Computed values

Tm4Mn2FeC6 (space group C2/m) was studied in DFT-PBE, where its volume equals 13.9 Å³/atom.
VPtSi (space group F-43m) was studied in PET-OMat-S (machine-learned potential), where its volume equals 16.5 Å³/atom.
Within DFT-PBEsol, cubic calcium titanium oxide (space group Pm-3m, #221) (under an applied pressure of 2.5 GPa) is found to have a volume of 11.2 Å³/atom. In experiments on CaTiO3 (Pnma) at ambient pressure, the volume is 11.18 Å³/atom (diffraction).
SbFeO3 (space group R3m, #160) (+1.5% uniaxial deformation along [1-100]) was studied in DFT (LDA), where its volume equals 11.3 Å³/atom.